Computed values

Calculations on BaCuSi₂P₃ (P2₁/m) with DFT-r2SCAN yield a lattice contribution to the thermal conductivity at 300 K (directional average, single isotope per element, r2SCAN + BTE) of 1.74 W m⁻¹ K⁻¹ and a four-phonon (4ph) share of scattering among the phonons responsible for heat transport at 300 K from the Peierls–Boltzmann equation in r2SCAN of 16 %.
Calculations on Nb₂GaSb₃ (P-4m2) with DFT-PBEsol yield an atomic volume of 20 Å³/atom.
With r2SCAN, of the electrons alone, at long wavelengths, we obtain for Na2MgSiS4 (I-4) a RI of 1.909 and a birefringence of 0.002.
With DFT-r2SCAN, we obtain for beryllium oxide (BeO) (Pbam) a computed energy band gap of 8.3 eV. As measured, BeO (P63mc) has a band gap of 10.6 eV.
With DFT-HSE06, we obtain for alpha-tellurium dioxide (remark: without LO-TO splitting) a highest-frequency Γ mode without LO–TO splitting of 813 cm^-1. As measured, TeO2 (P41212) has a highest zone-centre phonon of 784 cm⁻¹ (alpha-TeO2 tetragonal, single crystal, polarized Raman).
With a calculation of effective masses (r2SCAN on HSE06+D3's structure, without spin-orbit coupling), we obtain for TaNbO4Cl2 (Pm) a direction-averaged hole mass of 2.40 m₀, an electron DOS mass of 1.58 m₀, a m*e along the lightest axis of 0.36 m₀, an energy separation to the next conduction band at the CBM of 0.53 eV, a density of states effective mass of holes mdh of 4.10 m₀ and a mh* along the lightest direction of 1.11 m₀.
With DFT-r2SCAN, we obtain for LiZnAl (Imma) a solar-weighted absorptance of a planar surface of 29 %, a localized surface plasmon resonance quality factor −ε1/ε2 at 250 nm of 1.64, a reflectance R at λ = 250 nm of 68 %, a visible light transmission (VLT) at 10 nm film thickness of 10 % and a ΔR between polarizations at 250 nm of 7 points.
With DFT-r2SCAN, we obtain for CaMg₂Rh (Cmcm) a magnetic moment per atom of 0.0 μB/atom.
Calculations on Mg₃TiO₂N₂ (Fmm2) with r2SCAN+rVV10 yield a magnetic moment per atom of 0.0 μB/atom.
Calculations on Ni2Zn2Al (I4/mmm) with DFT-r2SCAN yield a crystallographic density Dx of 7.58 g cm⁻³, a cohesive energy (E_coh) of 3.55 eV per atom and a density of states at the Fermi energy of 0.32 per eV per atom.
Calculations on Li2Si2O5 (Ccc2) with r2SCAN, at 0 K, by one route yield a spontaneous polarization Ps of 11.1 μC cm⁻².
With DFT-r2SCAN, we obtain for LaPdIn₂ (Cmcm) a crystallographic density Dx of 8.26 g cm⁻³, an energy relative to the most stable decomposition products of 4 meV per atom, a cohesive energy (E_coh) of 3.98 eV per atom and a density of states at the Fermi energy of 0.77 per eV per atom.
With r2SCAN+rVV10, we obtain for HgBi2P2 (C2/m) a magnetic moment per atom of 0.0 μB/atom.
Calculations on K2TeO4 (C2/c) (temperature: 300) with Boltzmann equation in PET-MAD, on a structure that the potential relaxed and DFT didn't yield a relative coherence contribution to the lattice thermal conductivity at 300 K (BTE, machine-learned potential) of 10 %, a relative contribution of four-phonon processes to the scattering of heat-carrying modes at 300 K, from the Boltzmann transport equation with a machine-learned potential of 8 % and a phonon mean free path at 50% cumulative lattice thermal conductivity at 300 K (BTE, machine-learning potential) of 16.0 nm.
Calculations on CaCu₃Zn₂ (P6/mmm) (wavelength: 800, thickness: 10) with DFT-PBEsol yield a smallest principal plasma frequency ħω_p of 5.92 eV, an intermediate-to-maximum principal plasma frequency ratio of 0.69, a reflectance R at λ = 800 nm of 85 %, a localized surface plasmon resonance quality factor −ε1/ε2 at 800 nm of 2.43, a CIE L* of 87 and a CIELAB red–green component of 4.
With r2SCAN+rVV10, we obtain for GeSb₂O₆ (P312) a formation enthalpy of -1.6 eV per atom.